Within DFT-LDA, ZrTi$_{4}$Nb$_{3}$N$_{8}$ [No. 160] (+2% uniaxial strain along [0001]) is found to have a volume per atom of 9.9 A^3/atom.

ordered Hf$_{0.5}$Zr$_{0.5}$O$_{2}$ [No. 115] was studied in GW (G₀W₀@PBE), where its calculated band-gap energy equals 5.86 eV.

MoAl$_{2}$ [No. 141] (+1% biaxial strain in the (001) plane) was studied in DFT (PBE), where its ε$_{⊥}$ (normal to the (001) plane) equals -1.187 %.

Ni2PdSn [Fm-3m] (on the lattice of Ni2AuSn) was studied in DFT (PBE), where its average nearest-neighbour interatomic distance equals 2.687 Å and its average Pd-site bond length (8 nearest neighbors) equals 2.687 Å.

LaZn [No. 221] was studied in DFT (PBE), where its elastic stiffness coefficient c$_{44}$ equals 39.74 GPa, its polycrystalline Poisson's ratio ν (Hill average) equals 0.265, its longitudinal wave velocity of the polycrystalline aggregate equals 3.611 km s⁻¹, its polycrystalline transverse sound velocity equals 2.042 km s⁻¹ and its Debye temperature from elastic constants equals 226.7 K.

Ni$_{2}$AuSn [No. 123] (+2.4% biaxial strain in the (001) plane) was studied in DFT-LDA, where its density of states N(E) averaged over approximately E$_{F}$ ± 0.2 eV equals 0.467 states/eV per atom, its mean carrier speed at the Fermi energy equals 4.484 10⁵ m/s, its strain energy per atom equals 5.080 meV atom⁻¹ and its average in-plane stress (tensile positive) equals 2.179 GPa.

Within DFT (PBEsol), HfMoFe2Sb2 [R3m] is found to have a volume per atom of 17.2 A^3/atom.

Within PBE+D3(BJ), W4S5Se3 [P3m1] (-1% biaxial strain in the (0001) plane) is found to have a volume per atom of 18.0 A^3/atom.

TaReS$_{2}$Te$_{2}$ [No. 156] was studied in PBE+D3(BJ), where its lattice parameter along the a axis equals 3.394 Å, its c lattice constant equals 12.50 Å, its density ρ equals 9.139 g/cm3, its average nearest-neighbour interatomic distance equals 2.533 Å, its shortest Ta–neighbor distance in the first coordination shell equals 2.463 Å and its maximum distance from Ta to its first-shell neighbors equals 2.769 Å.

Within MACE-MPA-0 (machine-learned potential), MgCdZn$_{2}$O$_{4}$ [No. 38] (+2% uniaxial strain along [100], other dimensions held) is found to have a strain energy per atom of 2.829 meV atom⁻¹ and a uniaxial normal stress (compression negative) of 3.195 GPa.

Within DFT (PBE), MgZnSn2O6 [R3] (+1% biaxial strain in the (11-20) plane) (remark: doubtful) is found to have a hole effective mass m$_{h}$* harmonically averaged over directions of 2.217 m_e.

Within SevenNet-0 (machine-learned potential), InGe [F-43m] is found to have a bulk modulus B of 42 GPa.

Within SevenNet-l3i5+D3(BJ) (machine-learned potential), Zn2PCl [P3m1] is found to have a Voigt–Reuss–Hill shear modulus of 10.80 GPa, a VRH Young's modulus of 29.29 GPa, an elastic stiffness coefficient c$_{11}$ of 83.07 GPa, an elastic stiffness coefficient c$_{12}$ of 45.14 GPa, an elastic stiffness coefficient c$_{13}$ of 14.17 GPa and an elastic stiffness coefficient c$_{33}$ of 35.80 GPa.

Within PET-OMAD-S (machine-learned potential), MgCuSn [F-43m] is found to have a bulk modulus B of 67 GPa.

Within DFT (PBEsol), rhenium (Re) [No. 194] (+3% uniaxial strain along [0001]) is found to have a volume per atom of 14.8 A^3/atom.

ScGaSi$_{2}$O$_{7}$ [No. 5] was studied in DFT (PBE), where its calculated band-gap energy equals 3.94 eV.

TaW [No. 221] was studied in DFT (PBE), where its density of states N(E) averaged over approximately E$_{F}$ ± 0.2 eV equals 0.739 states/eV per atom, its mean carrier speed at the Fermi energy equals 6.681 10⁵ m/s, its Voigt–Reuss–Hill shear modulus equals 77.50 GPa, its VRH Young's modulus equals 210.4 GPa, its elastic stiffness coefficient c$_{11}$ equals 360.6 GPa and its elastic stiffness coefficient c$_{12}$ equals 188.9 GPa.

Within PET-OMAD-S (machine-learned potential), C$_{3}$Si$_{2}$ [No. 160] (+0.5% biaxial strain in the (0001) plane) is found to have a strain energy per atom of 0.865 meV atom⁻¹ and an average in-plane stress (tensile positive) of 2.840 GPa.

VW$_{2}$CN$_{2}$ [No. 156] (at 2 GPa) was studied in r2SCAN meta-GGA, where its volume per atom equals 11.6 A^3/atom.

Within DFT (PBEsol), Zn$_{2}$WGeO$_{6}$ [No. 146] is found to have a volume per atom of 11.9 A^3/atom.

CuAu-I ordered In$_{0.5}$Ga$_{0.5}$As [No. 115] (at 4.5 GPa) was studied in HSE06 hybrid DFT, where its calculated lowest direct bandgap equals 1.138 eV. Experiment gives In0.5Ga0.5As (alloy, F-43m) a band gap of 0.72 eV (polycrystal, 300 K, direct, n = 5e16 to 2.5e18 cm-3, photoconductivity).

Within GFN1-xTB (tight binding), In$_{3}$Ga$_{2}$AlN$_{6}$ [No. 156] is found to have a bulk modulus B of 86 GPa.

Within PBE0, manganese phosphorus trisulfide (MnPS$_{3}$) [No. 12] is found to have a calculated band-gap energy of 3.65 eV. Experimentally, it has a band gap of 3.0 eV.

Within r2SCAN meta-GGA, Li$_{2}$In$_{2}$SeS$_{3}$ [No. 5] is found to have a density ρ of 3.674 g/cm3, an average nearest-neighbour interatomic distance of 2.463 Å, a lattice parameter along the a axis of 12.72 Å, a unit-cell edge length b of 5.746 Å, a c lattice constant of 5.808 Å and a conventional unit cell angle β of 116.9 degrees.

Within DFT (PBE), HfSiC$_{2}$ [No. 186] (+1.5% biaxial strain in the (0001) plane, other dimensions held) is found to have a lowest ω$_{opt}$(Γ) (< 0 if imaginary) of 34.51 cm⁻¹.

Within DFT (PBEsol), barium manganese arsenide (BaMn$_{2}$As$_{2}$) [No. 139] is found to have a volume per atom of 20.9 A^3/atom.

Within DFT (PBE), an ultrathin sheet of platinum diselenide (PtSe$_{2}$) is found to have an electron affinity (EA) of 4.36 eV.

Within DFT (PBEsol), SnZn$_{2}$SeTe$_{2}$ [No. 8] (remark: without LO-TO splitting) is found to have a top zone-centre optical mode of 208 cm⁻¹.

Within DFT (PBE), α-tantalum is found to have a density of states N(E) averaged over approximately E$_{F}$ ± 0.2 eV of 1.303 states/eV per atom and a mean carrier speed at the Fermi energy of 6.119 10⁵ m/s.

wurtzite GaSb [P63mc] was studied in PET-OMAD-S (machine-learned potential), where its volume per atom equals 28.5 A^3/atom.

Within rev-vdW-DF2, WMo3Se2Te6 [Pm] (+1% biaxial strain in the (001) plane, other dimensions held) is found to have a strain energy per atom of 2.341 meV atom⁻¹ and an average in-plane stress (tensile positive) of 1.623 GPa.

Mg$_{2}$CdZnS$_{4}$ [No. 121] was studied in DFT (PBE), where its volume per atom equals 23.0 A^3/atom.